Relaxed structures from a DFT study of Rh on Si's site in SiC (F-43m)

They can include metastable forms and reference structures, such as a clean host or a free molecule. Learned potentials proposed many of the starting structures, and made any amorphous part.

A periodic cell (C36RhSi35, charge -1), relaxed in HSE06 with forces of up to 0.15 eV/Å left:
72
Lattice="0 -4.3567 8.7134 8.7134 0 4.3567 -4.3567 8.7134 0" pbc="T T T"
C 1.202 1.185 1.137
C -1.093 3.277 1.092
Si 2.193 0 2.168
Si 0.006 2.19 2.169
Si -2.179 4.358 2.185
Si 0.001 6.532 2.181
C -1.088 1.095 3.249
C 1.091 -1.089 3.259
C 3.277 1.092 3.277
C 1.092 3.277 3.275
C -1.091 5.444 3.272
C 3.255 5.44 3.269
C 1.076 7.618 3.269
Si -0.001 0.007 4.338
Si 4.36 0.004 4.361
Si -2.175 2.175 4.355
Si 2.181 2.183 4.354
Si 6.512 2.204 4.362
Si -0.003 4.349 4.358
Si 4.347 4.372 4.359
Si -2.182 6.536 4.358
Si 2.154 6.517 4.354
C 3.268 -1.088 5.448
C 1.09 1.09 5.437
C -1.084 3.26 5.434
C 3.265 3.272 5.449
C 1.071 5.425 5.445
C 5.434 1.099 5.452
C -3.266 5.445 5.454
C 5.448 5.436 5.451
C 3.162 7.526 5.5
Si -0.002 -2.165 6.538
Si 2.18 0.007 6.531
Si 6.527 -0.002 6.521
Si 0 2.171 6.534
Si 4.355 2.186 6.539
Si -2.17 4.349 6.545
Si 2.177 4.359 6.537
Si 0.005 6.531 6.533
Si 4.353 6.524 6.533
C 1.103 -1.085 7.619
C 5.435 -1.088 7.628
C -1.066 1.063 7.624
C 3.266 1.096 7.626
C -3.161 3.169 7.576
C 1.089 3.262 7.623
C 5.446 3.268 7.632
C -1.078 5.446 7.617
C 3.268 5.432 7.642
Rh 0.007 -4.352 8.714
Si 2.203 -2.165 8.701
Si 6.532 -2.176 8.711
Si 0.011 -0.012 8.713
Si 4.363 0.006 8.71
Si -2.156 2.155 8.721
Si 2.178 2.179 8.721
Si -0.002 4.355 8.708
Si 4.356 4.352 8.733
C 5.433 -3.266 9.792
C 3.285 -1.067 9.799
C 7.624 -1.075 9.784
C 1.091 1.084 9.805
C 5.451 1.086 9.791
C -1.076 3.257 9.803
C 3.266 3.262 9.82
Si 4.356 -2.168 10.89
Si 2.181 -0.003 10.89
Si 6.536 0.002 10.892
Si 4.359 2.162 10.901
Si 2.164 4.363 10.904
C 7.516 -3.164 11.926
C 5.423 -1.062 11.982

A periodic cell (C36RhSi35, charge -1), relaxed in DD-RSH-CAM with forces of up to 0.16 eV/Å left:
72
Lattice="0 -4.3567 8.7134 8.7134 0 4.3567 -4.3567 8.7134 0" pbc="T T T"
C 1.2 1.186 1.136
C -1.093 3.278 1.091
Si 2.191 0.001 2.167
Si 0.005 2.191 2.168
Si -2.179 4.359 2.185
Si 0.001 6.533 2.181
C -1.089 1.095 3.249
C 1.089 -1.09 3.259
C 3.276 1.091 3.276
C 1.091 3.277 3.274
C -1.09 5.444 3.272
C 3.254 5.439 3.269
C 1.077 7.619 3.27
Si -0.002 0.007 4.338
Si 4.359 0.004 4.361
Si -2.175 2.174 4.355
Si 2.181 2.183 4.354
Si 6.513 2.205 4.362
Si -0.003 4.349 4.358
Si 4.347 4.372 4.359
Si -2.181 6.536 4.358
Si 2.155 6.516 4.354
C 3.268 -1.088 5.448
C 1.09 1.09 5.437
C -1.085 3.26 5.434
C 3.265 3.271 5.449
C 1.071 5.424 5.445
C 5.435 1.099 5.451
C -3.266 5.445 5.455
C 5.449 5.435 5.451
C 3.164 7.523 5.499
Si -0.002 -2.164 6.538
Si 2.18 0.007 6.532
Si 6.529 -0.003 6.52
Si 0 2.172 6.534
Si 4.355 2.186 6.539
Si -2.172 4.348 6.546
Si 2.177 4.359 6.537
Si 0.005 6.531 6.533
Si 4.353 6.523 6.532
C 1.103 -1.084 7.619
C 5.435 -1.088 7.627
C -1.066 1.064 7.625
C 3.267 1.096 7.626
C -3.163 3.167 7.578
C 1.09 3.262 7.623
C 5.446 3.268 7.632
C -1.078 5.446 7.617
C 3.269 5.432 7.642
Rh 0.007 -4.351 8.714
Si 2.202 -2.165 8.702
Si 6.533 -2.176 8.711
Si 0.011 -0.011 8.713
Si 4.363 0.006 8.71
Si -2.157 2.154 8.721
Si 2.179 2.179 8.722
Si -0.001 4.355 8.708
Si 4.356 4.352 8.732
C 5.434 -3.266 9.793
C 3.285 -1.067 9.799
C 7.624 -1.075 9.784
C 1.091 1.084 9.805
C 5.451 1.086 9.791
C -1.076 3.257 9.802
C 3.267 3.262 9.82
Si 4.356 -2.168 10.89
Si 2.181 -0.003 10.89
Si 6.536 0.002 10.892
Si 4.359 2.161 10.902
Si 2.166 4.364 10.904
C 7.519 -3.161 11.927
C 5.423 -1.063 11.982
